Simulation summary

Mg14AgSb (space group P-6m2); r²SCAN (remark: doubtful: the k-mesh, or the interpolation on it, may be too coarse); lattice constant a: 6.272 Å; unit-cell parameter c: 10.22 Å
yttrium nickel aluminum oxide (Y2NiAlO6) (space group No. 148), +1% biaxial strain in the (0001) plane; PBEsol; lattice constant a: 5.376 Å; unit-cell parameter c: 12.37 Å; crystal density: 5.785 g/cm^3; ⟨d_NN⟩: 1.967 Å; shortest Y–neighbor distance in the first coordination shell: 2.231 Å; longest Y–neighbour distance in the first coordination sphere: 2.231 Å
Ge3Si3N8 (space group No. 174); PBEsol; lattice constant a: 7.833 Å; unit-cell parameter c: 2.994 Å; crystal density: 4.323 g/cm^3; ⟨d_NN⟩: 1.766 Å
K3CoF6 (space group Fm-3m); PBEsol; lattice constant a: 8.726 Å; crystal density: 2.901 g/cm^3; ⟨d_NN⟩: 2.203 Å; shortest Co–neighbor distance in the first coordination shell: 1.912 Å; longest Co–neighbour distance in the first coordination sphere: 1.912 Å; vs measured: a = 8.55 Å (cubic), density = 3.11 g/cm³ (cubic)
alpha-VSO5 (space group No. 85), no spin; PBEsol; lattice constant a: 6.272 Å; unit-cell parameter c: 4.028 Å; crystal density: 3.416 g/cm^3; ⟨d_NN⟩: 1.517 Å; vs measured: VSO5 (α, P4/n): density = 3.36 g/cm³ (powder, X-ray density); VSO5 (P4/n): a = 6.261, c = 4.101 Å (diffraction)
calcite-type chromium borate; PBE+U; lattice constant a: 4.647 Å; unit-cell parameter c: 14.59 Å; vs measured: a = 4.573, c = 14.23 Å (diffraction)
BaSrHfZrO6 (space group No. 166), +1% uniaxial strain along [1-100]; PBEsol; lattice constant a: 5.902 Å; unit-cell parameter c: 28.63 Å; crystal density: 6.856 g/cm^3; ⟨d_NN⟩: 2.241 Å; shortest O–neighbor distance in the first coordination shell: 2.063 Å; longest O–neighbour distance in the first coordination sphere: 2.092 Å
lithium cobalt bismuth oxide (Li3Co4BiO8) (space group No. 12); PBE+U; lattice constant a: 10.39 Å; cell parameter along the b axis: 6.194 Å; unit-cell parameter c: 6.212 Å; cell angle beta (conventional cell): 125.4 deg
AlB5N6 (space group No. 156), -1% uniaxial strain along [1-100]; PBE; lattice constant a: 2.635 Å; unit-cell parameter c: 13.22 Å; crystal density: 3.428 g/cm^3; ⟨d_NN⟩: 1.581 Å; shortest Al–neighbor distance in the first coordination shell: 1.738 Å; longest Al–neighbour distance in the first coordination sphere: 1.910 Å
TaWS3Se (space group No. 156), +2% biaxial strain in the (0001) plane; PBE+D3(BJ); lattice constant a: 3.320 Å; unit-cell parameter c: 12.17 Å; crystal density: 7.718 g/cm^3; ⟨d_NN⟩: 2.472 Å; shortest Ta–neighbor distance in the first coordination shell: 2.455 Å; longest Ta–neighbour distance in the first coordination sphere: 2.589 Å
AlGaO3 (space group R-3); PBEsol; lattice constant a: 4.886 Å; unit-cell parameter c: 13.26 Å; crystal density: 5.258 g/cm^3; ⟨d_NN⟩: 1.884 Å; shortest Al–neighbor distance in the first coordination shell: 1.876 Å; longest Al–neighbour distance in the first coordination sphere: 1.961 Å
Ba2InNbO6 (barium indium niobate) (space group No. 123), at 12 GPa; PBE; lattice constant a: 4.076 Å; unit-cell parameter c: 8.249 Å; crystal density: 7.006 g/cm^3; ⟨d_NN⟩: 2.154 Å; shortest In–neighbor distance in the first coordination shell: 2.038 Å; longest In–neighbour distance in the first coordination sphere: 2.213 Å